Within r2SCAN+rVV10, ScTe5 [Cmcm] is found to have a shear modulus μ of 12 GPa and a Young's modulus E of 31 GPa.
Within DD-r2SCANH with spin-orbit coupling, Sr4Cu2O7 [P2_1/c] is found to have a minimum direct energy gap less the fundamental gap with the dielectric-dependent hybrid DD-r²SCANH of 0.14 eV.
CaAcPt4 [F-43m] was studied in r2SCAN, where its density equals 14.55 g/cm3, its signed distance to the hull of all other phases (positive above) equals 8 meV per atom, its cohesive energy Ec equals 5.79 eV atom⁻¹ and its DOS at the Fermi level equals 0.71 per eV per atom.
Within a thermal average over PBEsol's bands (fitted to HSE06's), LiPN2 [I-42d] is found to have a conductivity effective mass of electrons of 0.44 m_e.
Cu2In2SeS3(110) [C2] was studied in r2SCAN+rVV10, where its specific surface energy equals 0.63 J m⁻².
inverse trirutile Cr2WO6 was studied in Boltzmann equation in r2SCAN+U, where its off-diagonal share of the phonon thermal conductivity at room temperature (Hubbard-corrected r2SCAN) equals 1.36 % and its mode-averaged phonon linewidth normalized by frequency at room temperature in r2SCAN with a Hubbard U correction equals 0.8 %.
The (1-10) surface of Sr2CaLa2Zr3O12 [P1] was studied in r2SCAN, where its specific surface energy equals 1.26 J m⁻².
Within r2SCAN, IrPt4(0001) [R-3m] is found to have a specific surface energy of 1.52 J m⁻².
Within r2SCAN+rVV10, SrZr4Te8 [C2/m] is found to have a bulk modulus B0 of 29 GPa.
Zn3In2Se6 [R3] was studied in HSE06, where its total magnetic moment per atom equals 0.00 μB/atom.
Within HSE06, Zn2SnSiN4 [Pmn2_1] is found to have a total magnetic moment per atom of 0.00 μB/atom.
Sc2Ti6O [P-3m1] was studied in r2SCAN, where its E_form equals -0.61 eV atom⁻¹.
Ag3Zn2SbO6 [R-3c] was studied in r2SCAN, where its E_form equals -1.12 eV atom⁻¹.
Bi2MgO5 [Pbca] was studied in HSE06, with r2SCAN's spin-orbit correction, where its theoretical absorber energy bandgap (Eg) in the photodiode equals 1.67 eV.
Within r2SCAN, La3Mg7Tl4 [C2/m] is found to have a bulk modulus B0 of 47 GPa.
DyFe2B2 [I4/mmm] was studied in r2SCAN, where its bulk modulus B0 equals 143 GPa.
PrRh6P4 [P-6] was studied in r2SCAN, where its ratio of the second-largest to the largest principal plasma energy equals 0.61, its solar absorption efficiency of a flat surface equals 49 %, its daylight transmittance at a film thickness of 10 nm equals 19 %, its plasmonic quality factor −ε1/ε2 at 633 nm equals 0.00, its R(633 nm) equals 49 % and its polarization contrast in reflectance at 633 nm equals 4 points.
In experiments on CaO (Fm-3m), the highest zone-centre phonon is 295 cm⁻¹ (infrared dielectric response). rock-salt CaO [Fm-3m] was studied in r2SCAN0 (remark: without LO-TO splitting), where its highest-frequency Γ mode without LO–TO splitting equals 297 1/cm.
Within r2SCAN+U, LiAl(CO3)2 [R-3] is found to have a density of 2.95 g/cm3 and a signed distance to the hull of all other phases (positive above) of -48 meV per atom.
Within r2SCAN+rVV10, ZrNb2H6 [Immm] is found to have a total magnetic moment per atom of 0.00 μB/atom.
Within r2SCAN, Sr3Bi2V3O14 [P-1] is found to have a shear modulus μ of 27 GPa and a Young's modulus E of 71 GPa.
Li7NbO6 [R3] was studied in HSE06, where its theoretical minimum direct band gap equals 5.61 eV.
GeSi3 [P-4m2] was studied in r2SCAN, where its total magnetic moment per atom equals 0.00 μB/atom.
BaPb3Te4 [R-3m] was studied in HSE06, where its theoretical minimum direct band gap equals 1.55 eV.
Within r2SCAN, Er7FeI12 [R-3] (remark: 4f moments left out; the magnetic order is undecided) is found to have a total magnetic moment per atom of 0.00 μB/atom.
Within r2SCAN, Pr2Cu5Al5 [Pmmm] is found to have a bulk modulus B0 of 105 GPa.
Within Boltzmann equation in PET-MAD, on a structure that the potential relaxed and DFT didn't, with Sc's mass set to 88.9, zircon-type scandium orthovanadate (temperature: 300, grain: 20, mass of: Sc, mass: 88.9) is found to have a wave-like tunneling fraction of κL at room temperature from the Boltzmann transport equation with a machine learning potential and one element's atomic mass altered of 17.06 %, a proportion of heat-carrying phonon scattering due to 4-phonon interactions at room temperature (Peierls-Boltzmann equation, machine-learning force field, one element assigned a different mass) of 11.2 %, a phonon MFP at 50% κL accumulation at room temperature from the MLIP-based BTE with the atomic mass of one element modified of 3.6 nm, a phonon BTE thermal conductivity in the a direction at room temperature from an ML potential with a modified mass for one atomic species of 3.17 W/(m·K), a lattice thermal conductivity along the b axis at room temperature from the Boltzmann transport equation using a machine-learning potential with the atomic mass of one element changed of 3.17 W/(m·K) and a phonon thermal conductivity in the c direction at room temperature from the Boltzmann transport equation using a machine-learned interatomic potential, with one element's mass altered of 3.76 W/(m·K).
Sr2MgWO6 [C2/m] was studied in r2SCAN, where its total magnetic moment per atom equals 0.00 μB/atom.
HfAg3 [Pmmn] (start: r²SCAN) was studied in G0W0 from r2SCAN, where its excited-electron lifetime at 2 eV from one-shot GW equals 5.0 fs, its G₀W₀ IMFP for 2 eV electrons equals 1.19 nm, its inelastic lifetime τ of 2 eV holes in the G0W0 approximation equals 5.6 fs, its hole IMFP at 2 eV (G0W0) equals 3.3 nm and its G₀W₀ IMFP for 5 eV electrons equals 0.6 nm.
Mo5B3 [I4/mcm] was studied in r2SCAN, where its root-mean-square Fermi speed ⟨v_F²⟩^(1/2) equals 5.40 10⁵ m/s, its plasma frequency ωp along a equals 5.37 eV, its unscreened plasma frequency along b equals 5.37 eV and its c-axis plasma frequency equals 5.96 eV.
Within r2SCAN0, PdB2O4 [I-42d] is found to have an E_form of -2.11 eV atom⁻¹.
BaCd2O3(100) [Imm2] was studied in r2SCAN, where its ionization potential equals 4.56 eV.